First-principles data

We ran EAM (force field) on TiAl3-type Pt$_3$Ta (remark: without LO-TO splitting) and found that its highest phonon wavenumber at q = 0 (without LO–TO splitting) is 150 1/cm.
We ran r2SCAN on hexagonal BaFeRuS$_6$ (space group P-6m2) and found that its volume per atom is 23 Å^3/atom.
When orthorhombic MgPb$_2$SSe$_2$ (space group Imm2) is calculated with PBEsol, the volume per atom is 25 Å^3/atom.
When rhombohedral BiInS$_2$ (space group R3m) is calculated with HSE06, the average electron effective mass is 0.38 m_0.
When orthorhombic Cu$_2$MnSe$_4$Zr (space group Fmm2) is calculated with PBEsol+DMFT, the maximum dynamically screened moment of a d shell in the paramagnetic state is 4.723 μB and the max. instantaneous d moment is 4.754 μB.
We ran PET-OMat-S (machine-learned potential) on tetragonal Au$_4$Rh$_5$ (space group I4/mmm) and found that its highest Γ-point phonon frequency of the simulation cell is 187.4 1/cm.
We ran SCAN on LiNbOsPb (space group F-43m) and found that its volume per atom is 16 Å^3/atom.
We ran PBEsol on tetragonal Bi$_2$BrLaO$_4$ (space group P4/mmm) (+1.6% [100] uniaxial strain, lateral dimensions fixed) and found that its static dielectric constant is 39.
We ran r²SCAN+D3(BJ) on rhombohedral beryllium telluride (BeTe) (space group R-3m) and found that its volume per atom is 23 Å^3/atom.
When InAl3N2As2 (space group P3m1) (+2.4% shear strain between [1-100] and [11-20]) is calculated with r2SCAN, the lowest zone-center optical phonon frequency (negative if imaginary) is 58.71 1/cm.
When tetragonal Cl$_4$CsGeRb (space group I4mm) (under uniaxial strain of +1% in the [110] direction) is calculated with r2SCAN (remark: without LO-TO splitting), the highest phonon wavenumber at q = 0 (without LO–TO splitting) is 210 1/cm.
We ran HSE06 on monoclinic MgSe$_4$TeZn$_4$ (space group Cm) and found that its average electron effective mass is 0.14 m_0.
When monoclinic Fe$_2$Ga$_2$Si (space group C2/m) is calculated with HSE06, the electronic density of states near the Fermi level (within about 0.4 eV) is 0.513 states/eV per atom.
We ran r²SCAN+SOC on orthorhombic PbSiSn (space group Imm2) (lattice fixed to that of SnGeSi) and found that its electronic density of states near the Fermi level (within about 0.2 eV) is 0.135 states/eV per atom.
When orthorhombic CoSe2 (space group Pnnm) is calculated with LDA, the volume per atom is 16 Å^3/atom. In the lab, CoSe2 (Pa-3) shows a volume of 16.76 Å³/atom (diffraction).
When rhombohedral Co$_2$NiSn$_4$ (space group R-3m) is calculated with MACE-MPA-0 (machine-learned potential), the volume per atom is 18 Å^3/atom.